Computed values

When unstrained Bi2S3 (orthorhombic, Pnma) is measured, the band gap is 1.3 eV. At the DFT-HSE06 level, Bi2S3 (P31c) (+1.6% biaxial strain in the (0001) plane, other dimensions held) shows a calculated band gap of 1.83 eV.
Experimentally, NaYbSe2 (R-3m) has an optical gap of 1.9 eV (roughly, at an unstated temperature, by optical absorption). According to PBE0, the sodium ytterbium selenide NaYbSe$_2$ (P6$_3$/mmc) (remark: 4f levels left out) has a calculated band gap of 3.39 eV.
At the HSEsol level, the magnesium mercury tin phosphide MgHgSn$_2$P$_4$ (I$\bar{4}$) shows a calculated band gap of 1.24 eV.
At the DD-r2SCANH level, the potassium barium phosphide KBaP (F$\bar{4}$3m) shows a calculated band gap of 2.19 eV.
At the DFT-HSE06 level, the Co-Cu-Al compound Co$_3$CuAl$_3$ (R3m) shows a calculated band gap of 0.00 eV.
At the DFT-PBEsol level, the Fe-Ni-Al compound Fe$_4$NiAl$_5$ (P4/mmm) shows a calculated band gap of 0.00 eV.
According to DFT-r2SCAN, Ga6AsP5 (R3) has a calculated band gap of 1.61 eV.
According to DFT-PBEsol, the strontium platinum silicide Sr$_2$Pt$_4$Si$_3$ (I$\bar{4}$m2) (-3% biaxial strain in (100), no Poisson relaxation) has a calculated band gap of 0.00 eV.
Measurements on Cu2ZnGeS4 (wurtz-stannite, Pmn21) find a band gap of 2.07 eV (indirect, E parallel to a, extrapolated to 0 K, polarised optical absorption). At the DFT-HSE06 level, copper zinc germanium sulfide (Fmm2) shows a calculated band gap of 1.79 eV.
At the r2SCANh level, In$_4$Ga$_2$P$_5$As (P3m1) ([1$\bar{1}$00] axis strained uniaxially by +1.5%) shows a calculated band gap of 0.93 eV.
At the HSEsol level, Ta$_2$Sn$_3$SSe$_9$ (P3m1) shows a calculated band gap of 0.00 eV.
According to DFT-HSE06, the lithium fluoride LiF$_5$ (I4$_1$/amd) has a calculated band gap of 1.90 eV.